According to PBEsol, a neutral vacancy on the silicon sublattice (site 4 of 8) in SnGe5Si8 (space group Cm) (42 atoms per supercell) has a computed energy gap between occupied and unoccupied states of 0.000 eV. At the PBEsol level, the (10-10) surface of C14 HfFe2 (space group P63/mmc) (8.4 Å film) shows an electronic DOS in a window of about ±0.2 eV centered on the Fermi energy of 1.044 states/eV per atom, a spin polarization near E_F of -9.32 % and a maximum site-projected spin moment of 2.106 Bohr magnetons. According to N12, a (0001)-oriented Mg3Hf3Zr surface (space group P63/m) (film 12.3 angstroms in thickness) has an electronic DOS in a window of about ±0.2 eV centered on the Fermi energy of 0.998 states/eV per atom. According to PBEsol, a (110)-oriented InSb-IV surface (space group Cmcm) (film 4.3 angstroms in thickness) (remark: doubtful: the cells may differ in a second way, such as a distortion that only some of them made, so their differences needn't come from the stated change) has a surface formation energy of 0.52 J m-2. According to r2SCAN+SOC, Hf4SiC2 (space group P21/m) has an electronic DOS in a window of about ±0.4 eV centered on the Fermi energy of 0.369 states/eV per atom. According to rVV10, tantalum substituting for tin (next to 4 S and 2 Se) in Nb2Sn3S6Se4 (space group P1) (1-in-6 replacement) (remark: doubtful: it relaxed to a cell whose proportions differ from the given one's by over 8%) has a substitutional energy of -1.61 eV. According to PBEsol, a (100)-oriented CoSn4 surface (space group P4/nbm) (film 6.2 angstroms in thickness) has a surface formation energy of 0.53 J m-2. At the HISS level, a (110)-oriented SrMg4 surface (space group I4/m) (film 10.2 angstroms in thickness) shows a work function φ of 3.70 eV. According to PBEsol, Ti2Ta3NbMn6 (space group I4mm) has an E_form of -0.28 eV atom⁻¹. At the OFR2 level, a (100)-oriented Cr4Ru surface (space group I4/m) (film 12.8 angstroms in thickness) shows an electronic DOS in a window of about ±0.2 eV centered on the Fermi energy of 1.079 states/eV per atom. At the vdW-DF-cx level, a (100)-oriented ZrCoSi surface (space group Pnma) (film 16.0 angstroms in thickness) shows an electronic DOS in a window of about ±0.2 eV centered on the Fermi energy of 0.758 states/eV per atom. At the LDA level, a neutral As vacancy (7-fold site) in Sc3As2 (space group Pnma) (40-atom cell, As-rich) (remark: doubtful: it includes the strain energy of another functional's geometry) shows an E_form of 4.54 eV. At the HSE06 level, an atomically thin sheet of ordered Sn0.5Ge0.5Bi2Te4 (space group P2/m) (thickness 1 layer) shows a computed minimum direct band gap of 1.289 eV and a harmonic mean of the directional hole effective masses of 0.418 m0. At the MS0 level, Rb3TaS2Se2 (space group Fmm2) shows a harmonic mean of the directional hole effective masses of 1.522 m0. At the rev-vdW-DF2 level, the (111) surface of Mn3Ir (space group Pm-3m) (6.2 Å film) (remark: doubtful) shows an electronic DOS in a window of about ±0.2 eV centered on the Fermi energy of 1.068 states/eV per atom and a spin polarization near E_F of 0.79 %. At the r2SCAN level, a (100)-oriented ordered Cd0.2Hg0.8S0.4Se0.6 surface (space group I-4m2) (film 4.3 angstroms in thickness) shows an electron affinity χ of 4.12 eV. According to r2SCAN, copper substituting for manganese in Mn4Al13Si4 (space group I-4m2) (1-in-8 replacement) (remark: doubtful: the cells may be in different spin or electronic states, so their differences needn't come from the stated change) has an a of 7.633 Å, a lattice parameter c of 10.78 Å and a volume change per atom of 1.830 %. At the BEEF-vdW level, a (010)-oriented FeF2 surface (space group Pbcn) (film 11.5 angstroms in thickness) (remark: not the ground state; doubtful: it includes the strain energy of another functional's geometry) shows a surface formation energy of 0.72 J m-2. According to PBEsol, the (10-10) surface of YAgSn (space group P63mc) (12.1 Å film) has an electronic DOS in a window of about ±0.2 eV centered on the Fermi energy of 0.568 states/eV per atom. At the HSE12+SOC level, the (110) surface of IrRhGe4 (space group I41/amd) (4.2 Å film) shows an electronic DOS in a window of about ±0.2 eV centered on the Fermi energy of 0.334 states/eV per atom. According to PET-OMat-S (machine-learned potential), Mg4Hf4CuAg3Zn4 (space group P-43m) has an E_form of -0.13 eV atom⁻¹. At the PBEsol+DMFT level, Ba2NbMoO6 (space group Fm-3m) shows a largest screened d-shell local moment in the paramagnetic phase of 2.608 Bohr magnetons and a maximum equal-time d-shell moment of 2.821 Bohr magnetons. At the HSE06 level, palladium substituting for iridium in A15 Mo3Ir (1-in-8 replacement) shows a substitutional energy of 0.87 eV. Experimentally, Ba2YNbO6 (Fm-3m) has a band gap of 3.8 eV (powder, diffuse reflectance). At the r2SCAN level, Ba2YNbO6 (space group Fm-3m) shows a computed minimum direct band gap of 3.523 eV.